DFT results

## cubic NbC
r²SCAN+D3 results
bulk modulus B: 320 GPa
expt.: bulk modulus = 307 GPa (initial value from lattice parameter compression, shock-based marker pressure scale, high-pressure X-ray diffraction)

## C16 Zr2Ni (I4/mcm)
PET-OMat, Reuss's bound at 300 K, on a structure that the potential relaxed and DFT didn't results
bulk modulus B: 107 GPa
expt.: bulk modulus = 119 GPa (CuAl2 type (C16), extrapolated to 0 K)

## delta-HfN
r²SCAN+D3 results
bulk modulus B: 290 GPa
expt.: bulk modulus = 306 GPa (rock salt)

## zincochromite (ZnCr2O4)
r²SCAN0 results
bulk modulus B: 214 GPa
expt.: bulk modulus = 183.1 GPa (spinel)

## A15 Cr3Si
LAK results
bulk modulus B: 105 GPa

## orthorhombic SnSe (#62)
RPBE results
bulk modulus B: 9 GPa
expt.: bulk modulus = 31 GPa (isothermal)

## AlB2-type TaB2 (#191)
revPBE+D3 results
bulk modulus B: 325 GPa
expt.: bulk modulus = 336.3 GPa (AlB2-type hexagonal, powder, equation of state from high-pressure X-ray diffraction)

## monoclinic Cu2GeS3
BEEF-vdW results
bulk modulus B: 64 GPa

## NaCl-type NaBr
HSE06+D3 results
bulk modulus B: 25 GPa
expt.: bulk modulus = 19.9 GPa (NaCl structure, 298 K, adiabatic)

## MnSiO3 (P21/c)
AM05, Reuss's bound, as under hydrostatic pressure results
bulk modulus B: 41 GPa
expt.: bulk modulus = 102 GPa (clinopyroxene P21/c)

## Pd (#225)
optB88-vdW results
bulk modulus B: 169 GPa
expt.: bulk modulus = 189 GPa (fcc, 293 K, adiabatic)

## rock-salt CaO
PET-MAD, Reuss's bound at 300 K, on a structure that the potential relaxed and DFT didn't results
bulk modulus B: 102 GPa
expt.: bulk modulus = 112.5 GPa (rock salt, single crystal, 298 K, adiabatic, ultrasonic pulse)